{"formula": "WC-type MoC", "case": "compare: mixture", "xc": "RPBE", "V0 (RPBE) [Å^3/atom]": 10.52, "RPBE formation energy [eV atom⁻¹]": -0.082, "measured": "formation enthalpy = -8.4 kJ/mol (simple hexagonal, 298 K)"}
{"formula": "Au2Ba", "sg": "P6/mmm, #191", "xc": "r²SCAN", "ρ [g/cm³]": 10.36, "E_coh [eV atom⁻¹]": 3.78, "density of states at the Fermi level [per eV per atom]": 0.29}
{"formula": "Pd2Ga", "sg": "Pnma", "xc": "GGA-PBE", "V/N [Å^3/atom]": 15.0, "measured": "volume = 14.43 Å³/atom (295 K, diffraction)"}
{"formula": "PdSr2O3", "sg": "Immm, #71", "xc": "r²SCAN", "ρ [g/cm³]": 6.05, "E_hull (compound itself excluded from the hull) [meV/atom]": -39, "E_coh [eV atom⁻¹]": 4.98, "measured": "density = 6.06 g/cm³ (X-ray density, X-ray powder diffraction)"}